Computed values

Compound, Space group, System, Theory, Remark, Result, observed
Ag2Cu2TiSe4, I-42m, on the lattice of Ag2Cu2TiS4, WC, doubtful: the result may owe much to the strain of another method's geometry, calculated direct band gap 1.500 eV, -
PdP2O6, Pmna, -1.5% uniaxial strain along [100], r2SCANh, -, calculated direct band gap 3.414 eV, -
gamma-P3N5, -, -2% uniaxial strain along [100], DD-r2SCANH, -, calculated direct band gap 5.572 eV, -
In2S3, Pbcn, -, GW (G0W0@r2SCAN), -, calculated direct band gap 1.450 eV, "In2S3 (β, I41/amd): smallest direct gap 2.03 eV (300 K, optical)"
Li2ScO6Cl, R-3, -, DFT-r2SCAN, -, calculated direct band gap 2.482 eV, -
ordered In0.6Ga0.4N, R3m, -, DFT-r2SCAN, -, calculated direct band gap 0.277 eV, -
ordered MgS0.5Se0.5, R-3m, -, HSE03, -, calculated direct band gap 3.477 eV, -
N, Cmcm, +1.5% uniaxial strain along [010], B1WC, -, calculated direct band gap 9.246 eV, "N2 (Pa-3): optical gap 8.5 eV (film, 6 K, VUV absorption)"
RbLi2BiBr3Cl3, P1, -, DFT-HSE06, -, calculated direct band gap 4.565 eV, -
AlSbO4, Cmcm, -, DFT-PBEsol, -, calculated direct band gap 1.341 eV, -
InAl3As2Sb2, R3m, -, DD-r2SCANH, -, calculated direct band gap 1.273 eV, -
AgAuS, P21/m, -1% biaxial strain in the (100) plane, vdW-DF-cx, -, calculated direct band gap 0.299 eV, -
Sn2Pt2S6TeSe, Cm, -, HSE06+D3(BJ), -, calculated direct band gap 1.466 eV, -
Cs3TaS2Se2, Fmm2, -, DFT-HSE06, -, calculated direct band gap 3.411 eV, -
Cu3VS3Se, R3m, +1.5% uniaxial strain along [11-20], DFT-r2SCAN, -, calculated direct band gap 1.459 eV, -
Sn2HfSiO6, R3, "-3% biaxial strain in the (0001) plane, other dimensions held", sX-LDA, -, "calculated direct band gap 3.557 eV; E_strained − E_unstrained 27.18 meV per atom; average in-plane normal stress (+ tensile, − compressive) -10.11 GPa", -
Ga8P7As, P3m1, -, DFT (LDA), -, calculated direct band gap 0.898 eV, -
CaZnOSe, P63mc, -, TM, -, calculated direct band gap 2.279 eV, -
CsAgSnCl6, P312, -, DFT-HSE06, -, calculated direct band gap 3.332 eV, -
C4O6, P21/c, -, HSE06+D3(BJ), -, calculated direct band gap 5.050 eV, -
beta-MoSi2, P6222, -, PBEsol0, -, calculated direct band gap 1.801 eV, -
IBr, P21/c, -, HSE06+D3(BJ), doubtful: it relaxed to a cell whose proportions differ from the given one's by over 8%, calculated direct band gap 2.719 eV, -
ZnSiN2, R3m, -1% biaxial strain in the (10-10) plane, mTASK, -, calculated direct band gap 1.871 eV, -
Cd5S4Se, Cm, -, DFT-PBEsol, -, calculated direct band gap 0.841 eV, -
Zn2Si2P3Sb, C2, -, DFT-r2SCAN, -, calculated direct band gap 1.172 eV, -
MgBeGe2Sb4, I-4, -, DFT-PBEsol, doubtful: the gap is so narrow that the bands may be crossed or inverted, calculated direct band gap 0.200 eV, -
Tl2O2ClI, Pmm2, +3.6% biaxial strain in the (001) plane, HSE06+D3(BJ), -, "calculated direct band gap 0.849 eV; E_strained − E_unstrained 20.89 meV per atom; average in-plane normal stress (+ tensile, − compressive) 4.141 GPa", -
CaV2PdO8, P-3, on the lattice of BaV2PdO8, TASK, -, calculated direct band gap 2.285 eV, -
SrGaAlSe4, P4/nbm, -, MS-PBEl, -, calculated direct band gap 2.401 eV, -
Cs2O8IBr, I-4m2, +1.5% biaxial strain in the (001) plane, DFT-r2SCAN, -, calculated direct band gap 3.341 eV, -
SrPtWO6, P312, on the lattice of BaPtWO6, DFT-r2SCAN, -, calculated direct band gap 2.231 eV, -
B7N5P2, I-4m2, -, TASK, -, calculated direct band gap 1.443 eV, -